DFT results

With DFT-PBE, we obtain for MoPd3Si4 (space group Pm) (at 8 GPa) a cell parameter a of 5.687 Å, a length of lattice vector b of 3.100 Å, a c-axis length of 6.475 Å, a mass per unit volume of 7.673 g/cm3, an average nearest-neighbor distance ⟨d_NN⟩ of 2.462 Å and a mean bond length between the Mo site and its 6 nearest neighbours of 2.484 Å. Calculations on hexagonal Cu3V2Sb4 (space group P63/mmc) (-0.75% uniaxial strain along [1-100]) with DFT-r2SCAN yield a cell parameter a of 8.477 Å, a c-axis length of 5.266 Å, a mass per unit volume of 7.861 g/cm3, an average nearest-neighbor distance ⟨d_NN⟩ of 2.620 Å, a shortest Cu–neighbor distance in the first coordination shell of 2.633 Å and a largest Cu–ligand distance in the first coordination shell of 2.863 Å. With PBE+D3(BJ), we obtain for Mo2S3Se (space group Imm2) (+3% biaxial strain in the (001) plane) a cell parameter a of 3.275 Å, a length of lattice vector b of 25.27 Å, a c-axis length of 5.457 Å, a mass per unit volume of 5.397 g/cm3, an average nearest-neighbor distance ⟨d_NN⟩ of 2.415 Å and a shortest S–neighbor distance in the first coordination shell of 2.383 Å. Calculations on Ba3ZrTi2O9 (space group Amm2) (-3% uniaxial strain along [100]) with DFT-PBE yield a cell parameter a of 3.978 Å, a length of lattice vector b of 17.73 Å, a c-axis length of 5.953 Å, a mass per unit volume of 5.878 g/cm3, an average nearest-neighbor distance ⟨d_NN⟩ of 2.103 Å and a shortest Zr–neighbor distance in the first coordination shell of 2.015 Å. With PBE+D3(BJ), we obtain for trigonal TaNBr (space group P-3m1) a cell parameter a of 3.207 Å, a c-axis length of 23.36 Å, a mass per unit volume of 8.774 g/cm3, an average nearest-neighbor distance ⟨d_NN⟩ of 2.333 Å, a shortest Br–neighbor distance in the first coordination shell of 2.672 Å and a largest Br–ligand distance in the first coordination shell of 3.207 Å. Calculations on tetragonal GeSi5N8 (space group I-4) with DFT (LDA) yield a cell parameter a of 6.455 Å, a c-axis length of 6.501 Å, a mass per unit volume of 3.986 g/cm3 and an average nearest-neighbor distance ⟨d_NN⟩ of 1.738 Å. With DFT-PBEsol, we obtain for Ti5Al2C3 MAX phase a cell parameter a of 3.045 Å, a c-axis length of 48.21 Å, a mass per unit volume of 4.237 g/cm3, an average nearest-neighbor distance ⟨d_NN⟩ of 2.242 Å, a shortest C–neighbor distance in the first coordination shell of 2.057 Å and a largest C–ligand distance in the first coordination shell of 2.175 Å. When Ti5Al2C3 (R-3m) is measured, a = 3.064, c = 48.23 Å (powder, X-ray diffraction). Calculations on hexagonal HoV6Pb4Si2 (space group P6/mmm) with DFT-PBE yield a cell parameter a of 5.456 Å and a c-axis length of 9.099 Å. With DFT-PBEsol, we obtain for monoclinic BaHg2Si2Se7 (space group Pc) (+2% biaxial strain in the (001) plane) a cell parameter a of 7.248 Å, a length of lattice vector b of 7.714 Å, a c-axis length of 14.34 Å, a mass per unit volume of 5.393 g/cm3, an average nearest-neighbor distance ⟨d_NN⟩ of 2.423 Å and a shortest Hg–neighbor distance in the first coordination shell of 2.510 Å. With PBE+U, we obtain for cubic Gd3Pd20As6 (space group Fm-3m) a cell parameter a of 12.58 Å. Calculations on NiCu5 (space group C2/m) with DFT-r2SCAN yield a cell parameter a of 4.355 Å, a length of lattice vector b of 7.554 Å, a c-axis length of 4.350 Å, a mass per unit volume of 9.252 g/cm3, an average nearest-neighbor distance ⟨d_NN⟩ of 2.506 Å and a conventional-cell β of 109.2 degrees. With DFT (LDA), we obtain for PtNi6CuAl8 (space group Pmmm) (-0.5% uniaxial strain along [001]) a cell parameter a of 2.868 Å, a length of lattice vector b of 5.741 Å, a c-axis length of 11.57 Å, a mass per unit volume of 7.209 g/cm3, an average nearest-neighbor distance ⟨d_NN⟩ of 2.471 Å and a shortest Ni–neighbor distance in the first coordination shell of 2.443 Å.